β-MgMoO4 (under biaxial strain of -0.75% in the (001) plane) was studied in PET-OMAD-S (machine-learned potential), where its average volume per atom equals 13.3 Å³ per atom. Experimentally, unstrained MgMoO4 (C2/m) has a volume of 13.23 Å³/atom (293 K, diffraction).